| Compound | Space group | Case | measured | Theory | Remark | Result |
|---|---|---|---|---|---|---|
| Na4MgAl2GeO8 | Pc | - | - | r2SCAN | - | energy of formation -2.50 eV per atom |
| trigonal WZr15N16 | #164 | (10-10) slab | - | the study of adsorption in HSE06+D4 (starting from r2SCAN's structures) | - | adsorption energy of N by HSE06+D4 -1.49 eV |
| rhombohedral TiSr4O6 | #167 | - | - | HSE06 | - | calculated band gap 4.56 eV |
| KTaN2 | R-3m | (10-11) surface | - | r2SCAN | - | surface energy 0.80 J/m² |
| monoclinic AuY3O6 | #12 | - | - | HSE06 | - | calculated least direct gap 3.74 eV |
| Ba2La2Bi3 | R-3m | - | - | r2SCAN | the magnetic order is undecided | net moment 0.14 μB per atom |
| Mg6IrV11O36 | Cm | (20-1) surface | - | r2SCAN | - | surface energy 0.76 J/m² |
| rhombohedral UNa8O6 | #148 | - | - | HSE06 | - | calculated band gap 1.24 eV |
| trigonal TiBiSbO6 | #149 | - | - | r2SCAN+rVV10 | - | density-of-states mass of the electrons 1.11 mₑ; density-of-states mass of the holes 0.67 mₑ; electrons' least distance to the next band, among the states near their edge 0.56 eV; electron mass in the lightest direction 0.75 mₑ; electron mass in the heaviest direction 3.51 mₑ; distance from the electrons' edge to the other spin's 0.00 eV |
| triclinic SnFe2Rb2Si5O16 | #1 | neutral vacancy on the O sublattice, O-rich chemical potentials | - | r2SCAN+U | - | defect formation energy 2.47 eV |
| orthorhombic Cu2SiTe2Se | #36 | - | - | r2SCAN | - | net moment 0.00 μB per atom |
| rhombohedral iron(II,III) oxide (Fe3O4) | #166 | - | Fe3O4 (Fd-3m): ordered moment 3.82 μB (for Fe, A site, polarized neutron diffraction); Fe3O4 (magnetite, Fd-3m): saturation magnetisation 0.6 T (saturation) | r2SCAN+U+rVV10 | - | largest atomic moment 3.66 μB; magnetisation 0.00 T; lead of parallel spins over the best other order -158 meV per magnetic atom |
| rhombohedral Pt4Er3 | #148 | - | - | r2SCAN | - | energy of formation -1.38 eV per atom |
| beta-ZrSi | Cmcm | (101) surface | - | r2SCAN | - | work function 4.14 eV |
| Ra4Bi2RhIrO10 | C2 | - | - | r2SCAN | - | density 9.51 g/cm³; energy above competing phases 73 meV/atom; cohesive energy 4.69 eV/atom |
| hexagonal barium aluminum niobate (Ba2AlNbO6) | #186 | (11-20) slab | - | r2SCAN | - | surface energy 0.93 J/m² |
| Cs12Ag6Bi5ICl36 | C2/m | - | - | HSEsol | - | energy of formation -1.39 eV per atom |
| triclinic CsSeS | #2 | - | - | LDA | - | net moment 0.00 μB per atom |
| tetragonal MgLiSbO4 | #82 | - | - | HSE06 | - | calculated least direct gap 4.43 eV |
| orthorhombic Sn2InCuPt2Zr3 | #44 | - | - | r2SCAN | - | volume 21.1 Å³ per atom |
| HfF4 | R3m | - | - | r2SCAN+rVV10 | - | bulk modulus 100 GPa |
| rhombohedral TiSc2NiO6 | #146 | - | - | r2SCAN+U | - | energy of formation -3.17 eV per atom |
| trigonal Bi2SF4 | #164 | - | - | r2SCAN+rVV10 | - | bulk modulus 36 GPa |
| rhombohedral Mg2NdSbO6 | #148 | (01-15) slab | - | r2SCAN | - | surface energy 1.38 J/m² |
| orthorhombic Ti3CsO6 | #63 | - | - | r2SCAN | - | bulk modulus 64 GPa |
| monoclinic Ga2In4O9 | #12 | - | - | the study of doping limits (r2SCAN, against HSE06's band edges) | - | n-type doping limit below the conduction-band bottom -1.70 eV |
| monoclinic Al2ZnCuSi3BN8 | #7 | - | - | HSE06 | - | energy of formation -1.00 eV per atom |
| rhombohedral Sn2K2O3 | - | - | volume 21.28 Å³/atom (diffraction) | r2SCAN+rVV10 | - | volume 20.8 Å³ per atom |
| Zr16N17 | R-3m | - | - | r2SCAN | - | density 7.03 g/cm³; energy above competing phases 47 meV/atom; cohesive energy 7.10 eV/atom; states at Fermi level 0.28 per eV per atom |
| tetragonal SnZn2HgLi2S6 | #81 | (101) slab | - | r2SCAN | - | surface energy 0.57 J/m² |
| NiRh2O6 | P42/mnm | neutral O vacancy, O-rich | - | r2SCAN | - | defect formation energy 2.25 eV |
| Zr30In4BCBi18 | P31m | (10-10) surface | - | r2SCAN | - | work function 4.00 eV |